Q: What does HSE06+D3 give for monoclinic SnBr4 (#15) (pressurized to 8 GPa)?
A: The calculated Eg is 3.17 eV.

Q: What does DFT (LDA) give for tetragonal Pb2OF2 (#137) (remark: doubtful: it includes the strain energy of another functional's geometry)?
A: The heat of formation is -1.96 eV/atom.

Task: estimate the DFT (r2SCAN) result for trigonal Ni3CuAl2 (#156) (under biaxial strain of +1.2% in the (11-20) plane).
Answer: average volume per atom 12.0 Å^3/atom

Task: estimate the DFT-PBEsol result for InGa5BSb7 (R3m).
Answer: average volume per atom 27.8 Å^3/atom

Task: estimate the DFT-PBEsol result for tetragonal Fe4CoPd2Ni (#139) (under biaxial strain of -1.2% in the (001) plane).
Answer: DOS within ~0.2 eV of EF 0.793 states/eV per atom, spin polarization ratio near the Fermi energy -56.02 %, highest spin magnetic moment among all atomic sites 2.706 Bohr magnetons, magnetocrystalline anisotropy energy E_MCA (positive favors an easy axis) 0.022 meV atom⁻¹, magnetocrystalline anisotropy energy density (positive for an easy axis) 0.295 MJ/m³ and orbital magnetic moment of the most magnetic element 0.056 Bohr magnetons

Task: estimate the DFT (LDA) result for trigonal Zr2PdLi3Al2 (#156) (remark: doubtful: it includes the strain energy of another functional's geometry).
Answer: heat of formation -0.16 eV/atom

Task: estimate the DFT (r2SCAN) result for fluorite-type SiO2.
Answer: heat of formation -1.67 eV/atom
Experiment gives SiO2 (phase not stated) a formation enthalpy of -910.7 kJ/mol (298 K).

Q: What does vdW-DF2 give for rhombohedral PtS2 (#166)?
A: The average volume per atom is 23.3 Å^3/atom.
In the lab, PtS2 (P-3m1) shows a volume of 18.26 Å³/atom (diffraction).

Task: estimate the HSE06+D3 result for hexagonal Xe (#194) (pressurized to 1.5 GPa) (remark: without LO-TO splitting).
Answer: ω_max(Γ) 63 cm-1

Task: estimate the LAK result for Mg4MnSTe4 (I-4).
Answer: highest spin magnetic moment among all atomic sites 4.394 Bohr magnetons

Task: estimate the PET-OMat-S (machine-learned potential) result for Ni6In2SnSb (P-6m2).
Answer: Voigt–Reuss–Hill shear modulus 46.27 GPa, E_Hill 123.2 GPa, elastic constant C11 198.5 GPa, elastic constant C12 130.4 GPa, elastic constant C13 57.80 GPa and elastic constant C33 215.9 GPa

Q: What does DFT (r2SCAN) give for orthorhombic In3Al2As3Sb2 (#44)?
A: The lowest photon energy hν with α ≥ 10 μm⁻¹ is 1.960 eV, the reflectivity at 589 nm is 36.99 %, the refractive index at 589 nm is 4.001, the 589 nm extinction coefficient is 0.625, the refractive index at 193 nm is 1.096 and the 193 nm extinction coefficient is 2.321.

Task: estimate the hybrid DFT (HSE06) result for orthorhombic CsRbLi2SSe (#38).
Answer: ρ 2.664 g/cm³, mean nearest-neighbour distance 2.641 angstrom, lattice parameter along the a axis 5.249 angstrom, unit cell dimension b 5.179 angstrom, cell length c 15.74 angstrom and average Li-site bond length (4 nearest neighbors) 2.449 angstrom

Task: estimate the BEEF-vdW result for V5Mn6Si (Cmmm) (remark: doubtful).
Answer: net magnetization 0.10 μB per atom

Q: What does HSE06@PBE give for orthorhombic CaPbSn2O6 (#25) (pressurized to 12 GPa)?
A: The calculated Eg is 3.99 eV.

Q: What does M11 give for trigonal CsCrSO6 (#149) (uud spin arrangement)?
A: The net magnetization is 0.04 μB per atom.

Q: What does HSE12s give for Mn3Co3Ni2 (Immm) (+2% biaxial strain in the (100) plane)?
A: The net magnetization is 2.26 μB per atom.

Task: estimate the DFT (r2SCAN) result for orthorhombic CsAgO2 (#47).
Answer: average volume per atom 19.7 Å^3/atom

Q: What does DFT (r2SCAN) give for trigonal ZnHgSSe (#156) (under biaxial strain of -4.5% in the (10-10) plane)?
A: The strain energy Es is 31.05 meV atom⁻¹ and the mean in-plane stress σ∥ (positive = tensile) is -4.360 GPa.

Q: What does DFT-PBEsol give for PdTe2 (P-3m1) (+0.75% shear strain between [0001] and [1-100])?
A: The calculated Eg is 0.00 eV.
When unstrained PdTe2 (P-3m1) is measured, the band gap is 0 eV (a metal, no gap).

Q: What does MS-PBEl give for VSn2PtSe8 (P3m1) (-0.8% uniaxial strain along [0001])?
A: The DOS within ~0.4 eV of EF is 0.319 states/eV per atom, the spin polarization ratio near the Fermi energy is 59.18 % and the highest spin magnetic moment among all atomic sites is 1.772 Bohr magnetons.

Task: estimate the DFT (r2SCAN) result for orthorhombic Ga5AlP2As4 (#25) (shear strain of +3.6% between the [010] and [001] directions).
Answer: mean nearest-neighbour distance 2.399 angstrom, distance from gallium to the closest atom in its first coordination shell 2.368 angstrom and maximum distance from Ga to its first-shell neighbors 2.466 angstrom

Task: estimate the DFT-PBEsol result for monoclinic Na2CdSiSeS3 (#8).
Answer: average volume per atom 21.1 Å^3/atom

Q: What does BEEF-vdW give for rhombohedral Sc4IrPt2Zn (#166)?
A: The average volume per atom is 18.0 Å^3/atom.

Task: estimate the DFT-PBEsol result for cubic MnFeRhGe (#216).
Answer: elastic constant C12 189.2 GPa, elastic constant C44 120.7 GPa, highest spin magnetic moment among all atomic sites 2.983 Bohr magnetons, magnetocrystalline anisotropy energy E_MCA (positive favors an easy axis) 0.000 meV atom⁻¹, magnetocrystalline anisotropy energy density (positive for an easy axis) 0.000 MJ/m³ and orbital magnetic moment of the most magnetic element 0.027 Bohr magnetons

Q: What does HSE06+D3 give for PoBiBr (P3m1) (+3% uniaxial strain along [11-20], other dimensions held)?
A: The calculated Eg is 1.20 eV.

Q: What does BEEF-vdW give for Cr5Cu (P4/mmm)?
A: The average volume per atom is 11.8 Å^3/atom.

Task: estimate the DFT-PBEsol result for orthorhombic Gd4PtHg2Ga (#47) (under uniaxial strain of -2.25% in the [010] direction) (remark: without LO-TO splitting).
Answer: ω_max(Γ) 151 cm-1

Task: estimate the rSCAN result for orthorhombic MgHgTe2 (#31).
Answer: directionally averaged hole effective mass (harmonic mean) 0.433 m_e

Task: estimate the PET-MAD-S 1.6 (machine-learned potential) result for tetragonal MgCu2GeSe4 (#121).
Answer: elastic constant C44 32.23 GPa, νH 0.333, longitudinal sound velocity vl (polycrystalline) 4.242 km s⁻¹, polycrystalline transverse sound velocity 2.121 km s⁻¹ and Debye temperature ΘD from the average sound velocity 250.2 K

Q: What does WC give for trigonal Fe3Co2Mn (#164)?
A: The net magnetization is 2.19 μB per atom.

Q: What does rVV10 give for monoclinic C6Cl2N2S4 (#14) (pressurized to 4 GPa)?
A: The effective mass of electrons is 0.93 m_e.